DFT results

B2 CoFe, (110) face, 9.9 Å film; r²SCAN; work function 4.96 eV
monoclinic IrPtSi2 (P2_1/m, no. 11), (010) face, 7.1 Å film; LDA; work function 5.11 eV
WMoS2Se2, Cl substituting for Se in a sheet, under +2.25% of biaxial strain in its plane, 25% Cl; LDA (remark: doubtful); work function 4.32 eV
Zn2Al3 (Immm), (001) surface, 7.1 Å film; PBEsol; work function 4.09 eV
orthorhombic PdAuSn8 (C222, no. 21), (010) face, 17.6 Å film; WC; work function 4.11 eV
NaCl-type ScS, (110) face, 7.3 Å film; PBEsol; work function 3.21 eV
Mo (Im-3m), (110) surface, 11.1 Å film; r²SCAN; work function 4.52 eV [experiment: work function = 4.95 eV ((110) face)]
CrPt3Se8 (P2/m), sheet, 2 layers; rev-vdW-DF2; work function 5.55 eV
AgPb (Pm-3m), (110) surface, 15.5 Å film; r²SCAN; work function 4.07 eV
tetragonal CsO2, (001) face, 10.7 Å film; r²SCAN; work function 4.41 eV
CuSe2 (Pnnm), (010) surface, 15.3 Å film; r²SCAN; work function 5.17 eV
orthorhombic ordered W0.5Mo0.5N (Pmm2, no. 25), (110) face, 9.1 Å film; r²SCAN; work function 3.82 eV
monoclinic SrCu2N2 (P2/m, no. 10), (110) face, 12.5 Å film; r²SCAN; work function 2.79 eV
tetragonal PtNiGe (I-4m2, no. 119), (100) face, 9.7 Å film; PBE; work function 4.85 eV
monoclinic Ta5NbC6 (C2/m, no. 12), (100) face, 4.7 Å film; r²SCAN; work function 4.11 eV
vacancy-ordered double perovskite Cs2WCl6, (111) face, 12.2 Å film; r²SCAN; work function 3.95 eV